Calculated properties

| Crystal | Space group | Case | Method | Remark | Result | measured |
|---|---|---|---|---|---|---|
| Sn-Pb compound Sn₄Pb | I4/m | - | DFT-r2SCAN | doubtful | density of states within about 0.2 eV of the Fermi level 0.463 states/eV per atom | - |
| Al5P4Sb | R3m | +1% biaxial strain in the (0001) plane | DFT-HSE06 | - | calculated band gap 0.69 eV | - |
| Rb₄Pd₂AsP₃ | Pm | - | MACE-MPA-0 (machine-learned potential) | - | energy of formation -0.53 eV per atom | - |
| cesium copper sulfide (CsCuS) | P6₃/mmc | - | DFT-PBEsol | - | elastic constant C33 74.69 GPa; elastic constant C44 18.82 GPa; Poisson's ratio (Hill average) 0.258; longitudinal speed of sound in a polycrystal 3.954 km/s; transverse speed of sound in a polycrystal 2.258 km/s; elastic Debye temperature 257.6 K | - |
| Nb-Cu-Ni compound NbCuNi₆ | Cmmm | -1% biaxial strain in the (001) plane | DFT-r2SCAN | - | lattice constant a 5.048 Å; lattice constant b 6.933 Å; lattice constant c 5.152 Å; density 9.369 g/cm³; mean distance to the nearest neighbour 2.489 Å; shortest distance from Nb to its first shell of neighbours 2.524 Å | - |
| Pt-Ni compound Pt₇Ni₂ | P3̄1m | +1.6% biaxial strain in the (11-20) plane | HSE12s | doubtful | volume 14.9 Å³ per atom | - |
| PbGeSi | C2/m | - | HSE12+SOC | - | calculated band gap 0.00 eV | - |
| hafnium tantalum palladium antimonide (Hf₃TaPd₂Sb₆) | Fmm2 | - | DFT-HSE06 | - | density of states within about 0.4 eV of the Fermi level 0.382 states/eV per atom; energy of mixing from Ta2PdSb3 and Hf2PdSb3 in the P-4m2 structure 2.522 meV/atom | - |
| Ta-Pt-Ni compound TaPt₂Ni | I4̄m2 | - | N12 | - | calculated band gap 0.00 eV | - |
| PbZn₃Se₂Te₂ | Pm | - | DFT-PBEsol | - | energy of formation -0.40 eV per atom | - |
| wulfenite (PbMoO₄) | I4₁/a | at 9 GPa | rMS-RPBEl | - | calculated band gap 2.23 eV | - |
| Ca-Ag compound CaAg₅ | F4̄3m | - | r2SCAN-L | - | energy of formation -0.14 eV per atom | - |
| tantalum ruthenium vanadium nitride (TaRuVN₃) | P3 | - | SCAN+rVV10 | doubtful: it includes the strain energy of another functional's geometry | energy of formation -0.66 eV per atom | - |
| mercury zinc selenide (HgZnSe₂) | Cm | at 4 GPa | DFT-r2SCAN | - | lattice constant a 13.56 Å; lattice constant b 4.065 Å; lattice constant c 7.159 Å; density 7.234 g/cm³; mean distance to the nearest neighbour 2.456 Å; shortest distance from Hg to its first shell of neighbours 2.603 Å | - |
| MnAlSi | Pnma | - | DFT-PBEsol | - | volume 11.9 Å³ per atom | - |
| BaGa₂S₂Te₂ | Cccm | - | DFT-r2SCAN | - | energy of formation -1.15 eV per atom | - |
| Mo-Ag-Cu compound Mo₂Ag₂Cu | I4mm | +1.6% uniaxial strain along [001] | EAM (force field) | doubtful: it relaxed to a cell whose proportions differ from the given one's by over 8% | energy relative to the unstrained cell 0.781 meV/atom; uniaxial stress, positive in tension 0.975 GPa | - |
| monoclinic HfO₂ | P2₁/c | at 4 GPa | DFT-PBEsol | without LO-TO splitting | top optical phonon 777 cm⁻¹ | HfO2 (P21/c) at ambient pressure: highest zone-centre phonon = 773 cm⁻¹ (Raman scattering) |
| SrGeTa₂O₈ | C2/m | on the lattice of SrGeV2O8 | DFT-HSE06 | - | calculated band gap 5.98 eV | - |
| K₂CdCl₂Br₂ | I4/mmm | - | DFT-HSE06 | - | energy of formation -1.64 eV per atom | - |
| ZnInGaSeS₂Te | P1 | - | DFT-PBEsol | doubtful | static permittivity 11.2 | - |
| InGeTe3 | P-31m | - | HSE06+D3(BJ) | - | bulk modulus 35 GPa | - |
| InAlSe2 | C2/m | on the lattice of InAlS2 | PET-OMAD-S (machine-learned potential) | - | lowest optical phonon at the zone centre (negative if imaginary) 31.39 cm⁻¹ | - |
| Rb2SeBr4 | I4/mmm | - | DD-PBE0 | - | calculated band gap 4.30 eV | - |